[PBEsol] C11b tungsten disilicide, Mo_W center, doped at 1 in 9, biaxially strained by -0.5% in the (001) plane: DOS within ~0.4 eV of EF = 0.130 states/eV per atom
[AM05] (10-10) trigonal Mo1 N2 Ti1 surface [P-3m1, #164], film thickness 7.4 Å (remark: doubtful: it includes the strain energy of another functional's geometry): surface energy = 2.38 J m-2
[r2SCAN] CuScSe2 [I-42d], (110) surface, 8.0 Å film: electron affinity (EA) = 5.01 eV
[PBE] (010) monoclinic Al6 Ti1 W1 surface [C2/m, #12], film thickness 7.6 Å: mean nearest-neighbour (NN) spacing = 2.665 Å, slab thickness d between the centres of the outermost atoms = 5.856 Å, minimum distance between any two atoms = 2.572 Å
[TPSS] tetragonal Fe1 Ni6 Pt1 [P4/mmm, #123], neutral V_Ni center (next to 4 Fe and 8 Ni), 32-atom supercell: DOS within ~0.4 eV of EF = 1.151 states/eV per atom, spin polarisation in the vicinity of the Fermi level = -52.75 %, net μ_spin per cell = 27.52 μB, largest local spin magnetic moment μ_spin = 2.944 μB
[r2SCAN] CoNiGeSi [Pmc21]: DOS within ~0.2 eV of EF = 0.316 states/eV per atom
[r2SCAN] wurtzite ZnS [P63mc], (11-20) surface, 5.8 Å film: surface energy = 0.54 J m-2
[PBE0@PBE] (10-10) wurtzite zinc oxide surface, film thickness 8.5 Å: computed lowest direct bandgap = 3.375 eV [measured: bulk ZnO (P63mc): band gap 3.2 eV (bulk)]
[PBEsol] (001) monoclinic zirconia surface, film thickness 7.8 Å: computed band gap = 3.88 eV [measured: bulk ZrO2 (P21/c): band gap 5.3 eV]
[r²SCAN+rVV10] MgCdCl2Br2 [Cm]: hole eff. mass (directional harmonic avg.) = 1.125 m_0
[PBEsol] orthorhombic Ba2LaCu3O7 (La-123) [Pmmm, #47], N_O center (site 2 of 4), doped with 7.14% nitrogen: lattice parameter a = 3.912 Å, b lattice parameter = 3.860 Å, unit cell dimension c = 11.73 Å, avg. dopant–NN distance (2 neighbors) = 1.889 Å, atomic volume change ΔΩ/Ω0 = 0.665 %
[r2SCAN] hexagonal Cs1 Li1 S1 [P63/mmc, #194]: formation energy from the elements = -1.33 eV per atom
[PET-MAD-S 1.6 (machine-learned potential)] trigonal SiC (silicon carbide) [P3m1, #156], (11-20) slab, film thickness 6.2 Å: surface energy = 2.83 J m-2 [measured: SiC (phase not stated): mean surface energy 2.8 J/m² (ceramic)]
[PBEsol] Cs2AgBiI4Br2 [I4/mmm] (remark: doubtful: the cell and its end members may not have kept one structure): formation energy referenced to the Fm-3m phases of Cs2AgBiBr6 and Cs2AgBiI6 = 4.648 meV atom⁻¹
[WC] MgAg2 [Cmcm], (001) surface, 11.9 Å film: DOS within ~0.2 eV of EF = 0.342 states/eV per atom
[PBE] InSe (indium monoselenide), nanosheet: VBM depth below vacuum = 5.44 eV
[PBE+D3] (11-20) hexagonal lanthanum oxysulfide surface, film thickness 8.1 Å: VBM depth below vacuum = 4.09 eV
[revTPSS] trigonal S3 Ta1 Te1 W1 [P3m1, #156], neutral S_i center, 24-atom supercell: DOS within ~0.4 eV of EF = 0.546 states/eV per atom
[PBEsol] trigonal Al2 As3 Ga1 [P3m1, #156], neutral V_As center (next to 3 Al and 1 Ga), +1% biaxial strain in the (0001) plane (cubic {111}), 54-atom supercell (remark: doubtful): net μ_spin per cell = 0.500 μB, largest local spin magnetic moment μ_spin = 0.029 μB
[PW91] monoclinic Al1 Ga3 O6 [Cm, #8], neutral V_Ga center (site 3 of 3), 30-site supercell, all Δμ = 0 relative to the elemental phases (remark: doubtful: it includes the strain energy of another functional's geometry): defect formation enthalpy ΔHf = 8.76 eV
[PBEsol] (111) fcc platinum surface, film thickness 20.6 Å (remark: doubtful: it includes the strain energy of another functional's geometry): surface energy = 1.96 J m-2 [measured: Pt (Fm-3m): mean surface energy 2.28 J/m² (at the melting point)]
[PBE] monoclinic Hg1 Nb4 Sn1 Ta2 [Pm, #6]: crystal density = 11.68 g/cm3, mean nearest-neighbour (NN) spacing = 2.718 Å, lattice parameter a = 5.319 Å, b lattice parameter = 5.281 Å, unit cell dimension c = 5.331 Å, angle between the a and c axes of the conventional cell = 91.27 °
[PBEsol] CoP [Pnma], (001) surface, 10.9 Å film: work function Φ = 5.07 eV
[PET-MAD-S 1.6 (machine-learned potential)] (100) tetragonal As2 Ba1 Cu2 surface [I4/mmm, #139], film thickness 4.2 Å: surface energy = 0.82 J m-2